Computed values

[r2SCAN+U] orthorhombic PdMoF8 (space group No. 46): maximum local magnetic moment = 1.29 μ_B, Js = 0.00 T, energy gain of the FM state over the most stable alternative spin configuration = -70 meV per magnetic atom
[PBE] orthorhombic NaMnFeF8 (space group No. 44): maximum local magnetic moment = 3.66 μ_B, Js = 0.16 T, energy gain of the FM state over the most stable alternative spin configuration = -13 meV per magnetic atom
[r²SCAN] tetragonal TaFe4As2 (space group No. 136): maximum local magnetic moment = 2.46 μ_B, Js = 1.16 T, magnitude of the spin polarisation P at the Fermi energy = 28 %, energy gain of the FM state over the most stable alternative spin configuration = 42 meV per magnetic atom
[HSE06] tetragonal BaMn2N2 (space group No. 139): maximum local magnetic moment = 3.69 μ_B, Js = 0.00 T
[r2SCAN+rVV10] orthorhombic VCl2 (space group No. 58): maximum local magnetic moment = 2.43 μ_B, Js = 0.00 T, energy gain of the FM state over the most stable alternative spin configuration = -27 meV per magnetic atom
[r²SCAN] tetragonal NbF2 (space group No. 136): maximum local magnetic moment = 1.59 μ_B, Js = 0.78 T
[r²SCAN] cubic Cu2MgO4 (space group No. 227): maximum local magnetic moment = 1.04 μ_B, Js = 0.65 T, energy gain of the FM state over the most stable alternative spin configuration = 9 meV per magnetic atom
[r²SCAN] orthorhombic MnO2 (space group No. 60): maximum local magnetic moment = 2.37 μ_B, Js = 0.00 T, energy gain of the FM state over the most stable alternative spin configuration = -47 meV per magnetic atom; vs observed: MnO2 (rutile, P42/mnm): ordered moment = 2.34 μB (for Mn, neutron scattering)
[r2SCAN+rVV10] monoclinic Cu2PtCl6 (space group No. 12) (remark: the magnetic order is undecided): maximum local magnetic moment = 0.57 μ_B, Js = 0.00 T, energy gain of the FM state over the most stable alternative spin configuration = -2 meV per magnetic atom
[r2SCAN+U] monoclinic Bi2NiFeO6 (space group No. 7): maximum local magnetic moment = 3.49 μ_B, energy gain of the FM state over the most stable alternative spin configuration = -12 meV per magnetic atom
[PBEsol] cubic Cr3GaH (space group No. 221): maximum local magnetic moment = 1.10 μ_B, Js = 0.15 T, magnitude of the spin polarisation P at the Fermi energy = 24 %, energy gain of the FM state over the most stable alternative spin configuration = -35 meV per magnetic atom
[r²SCAN] AgCo2CrS4 (space group C2/m): maximum local magnetic moment = 2.73 μ_B, Js = 0.00 T, energy gain of the FM state over the most stable alternative spin configuration = -97 meV per magnetic atom
[r2SCAN+U+rVV10] trigonal V8O7F2 (space group No. 164): maximum local magnetic moment = 2.19 μ_B, Js = 0.00 T
[r2SCAN+U] NaMnF4 (space group P21/c) (remark: the magnetic order is undecided): maximum local magnetic moment = 3.28 μ_B, Js = 0.61 T, energy gain of the FM state over the most stable alternative spin configuration = 0.0 meV per magnetic atom; vs observed: ordered moment = 3.5 μB (for Mn, 4 K, neutron powder diffraction)
[r²SCAN] tetragonal U3Ir4Ge4 (space group No. 115): maximum local magnetic moment = 2.42 μ_B, Js = 0.12 T, magnitude of the spin polarisation P at the Fermi energy = 10 %, energy gain of the FM state over the most stable alternative spin configuration = -63 meV per magnetic atom
[r²SCAN] rhombohedral Fe4Rh (space group No. 166): maximum local magnetic moment = 3.02 μ_B, Js = 2.29 T, magnitude of the spin polarisation P at the Fermi energy = 30 %, energy gain of the FM state over the most stable alternative spin configuration = 130.2 meV per magnetic atom; vs observed: Fe0.8Rh0.2 (alloy): saturation moment per atom = 2.42 μB
[r²SCAN] rhombohedral Mg2InCr3S8 (space group No. 166): maximum local magnetic moment = 2.79 μ_B, Js = 0.00 T, energy gain of the FM state over the most stable alternative spin configuration = -7 meV per magnetic atom
[PBE] orthorhombic K4ZnCrSe4 (space group No. 67): maximum local magnetic moment = 3.28 μ_B, Js = 0.00 T, energy gain of the FM state over the most stable alternative spin configuration = -119 meV per magnetic atom
[r2SCAN+U] orthorhombic Rb2CrF4 (space group No. 64) (remark: the magnetic order is undecided): maximum local magnetic moment = 3.10 μ_B, Js = 0.37 T, energy gain of the FM state over the most stable alternative spin configuration = 0.0 meV per magnetic atom
[r²SCAN] orthorhombic KCr2F6 (space group No. 63): maximum local magnetic moment = 3.04 μ_B, Js = 0.00 T, energy gain of the FM state over the most stable alternative spin configuration = -11 meV per magnetic atom
[r2SCAN+rVV10] Mn2TiO6 (space group P1): maximum local magnetic moment = 2.49 μ_B, Js = 0.39 T, energy gain of the FM state over the most stable alternative spin configuration = -25 meV per magnetic atom
[r2SCAN+rVV10] monoclinic VMoO4F2 (space group No. 11) (remark: the magnetic order is undecided): maximum local magnetic moment = 0.32 μ_B, Js = 0.00 T, magnitude of the spin polarisation P at the Fermi energy = 0.0 %, energy gain of the FM state over the most stable alternative spin configuration = -3.9 meV per magnetic atom
[r2SCAN+U+rVV10] LiCoMoCl6 (space group P321): maximum local magnetic moment = 2.66 μ_B, Js = 0.00 T, energy gain of the FM state over the most stable alternative spin configuration = -54 meV per magnetic atom
[PBE] hexagonal Eu2Pt2SiP (space group No. 187): maximum local magnetic moment = 6.64 μ_B, Js = 0.00 T, magnitude of the spin polarisation P at the Fermi energy = 0.0 %, energy gain of the FM state over the most stable alternative spin configuration = 0.0 meV per magnetic atom
[PBE] cubic ZrVF6 (space group No. 225): maximum local magnetic moment = 2.15 μ_B, Js = 0.00 T, energy gain of the FM state over the most stable alternative spin configuration = -12 meV per magnetic atom
[r2SCAN+rVV10] Ni2MnI2 (space group P-3m1): maximum local magnetic moment = 3.90 μ_B, Js = 0.00 T, energy gain of the FM state over the most stable alternative spin configuration = -1 meV per magnetic atom
[r²SCAN] Ca2TiReO6 (space group C2/m): maximum local magnetic moment = 1.25 μ_B, Js = 0.00 T, energy gain of the FM state over the most stable alternative spin configuration = -115 meV per magnetic atom
[r2SCAN+U] La3Co2O7 (space group Imm2) (remark: the magnetic order is undecided): maximum local magnetic moment = 2.26 μ_B, Js = 0.38 T, magnitude of the spin polarisation P at the Fermi energy = 100 %, energy gain of the FM state over the most stable alternative spin configuration = 0.0 meV per magnetic atom
[r²SCAN] cubic LiMnPdGe (space group No. 216): maximum local magnetic moment = 4.02 μ_B, Js = 0.86 T, magnitude of the spin polarisation P at the Fermi energy = 36 %, energy gain of the FM state over the most stable alternative spin configuration = 63.2 meV per magnetic atom
[r2SCAN+U] monoclinic La2MgCoO6 (space group No. 14) (remark: the magnetic order is undecided): maximum local magnetic moment = 2.34 μ_B, Js = 0.29 T, energy gain of the FM state over the most stable alternative spin configuration = 0.0 meV per magnetic atom
[r2SCAN+U+rVV10] tetragonal Ni7O8 (space group No. 123): maximum local magnetic moment = 1.66 μ_B, Js = 0.00 T, magnitude of the spin polarisation P at the Fermi energy = 0.0 %, energy gain of the FM state over the most stable alternative spin configuration = -49 meV per magnetic atom
[r2SCAN+U] monoclinic FrFeF3 (space group No. 12): maximum local magnetic moment = 3.50 μ_B, Js = 0.00 T, energy gain of the FM state over the most stable alternative spin configuration = -10 meV per magnetic atom